Computed values

formula  symmetry  system  method  result  measured
wurtzite GaN  P63mc  -  HSE  calculated smallest direct gap 2.949 eV  band gap 3.4 eV (wurtzite, at Γ)
Sr2HfCrO6  C2/m  -  PBE+U  largest spin moment on one atom 2.060 μB  -
perovskite GeMgO3  -  [001] axis strained uniaxially by +1.5%  rigid-ion Morse (force field)  volume 9 Å³ per atom  unstrained GeMgO3 (C2/c): volume 10.88 Å³/atom (293 K, diffraction)
AsNbS6Sr  #149  -  SevenNet-0 (machine-learned potential)  elastic constant C44 9.54 GPa  -
ZnSnO3  R32  -  r²SCAN  volume 11 Å³ per atom  -
C7Nb5Ta2  #12  -  MACE-MPA-0 (machine-learned potential)  volume 11 Å³ per atom  -
Cd2CuO3  #71  (100)-plane biaxial strain: -0.5%  GGA-PBEsol  lattice constant a 3.174 Å; lattice constant b 3.742 Å; lattice constant c 12.07 Å; density 7.792 g/cm³; mean distance to the nearest neighbour 2.023 Å; shortest distance from Cu to its first shell of neighbours 1.871 Å  -
HfO6Sr2Zr  #123  -  DFT-LDA  volume 14 Å³ per atom  -
SeSn  -  isolated sheet  GGA-PBE  calculated band gap 1.0 eV  -
GaS  #166  -  DFT-LDA  energy relative to the P63/mmc structure 5.85 meV/atom  -
BiCoZr  #216  (110)-plane biaxial strain: +1.5%  CHGNet 0.3.0 (machine-learned potential)  volume 20 Å³ per atom  -
CuFe5Se6  #148  (0001)-plane biaxial strain: +0.5%  MACE-MPA-0 (machine-learned potential)  volume 16 Å³ per atom  -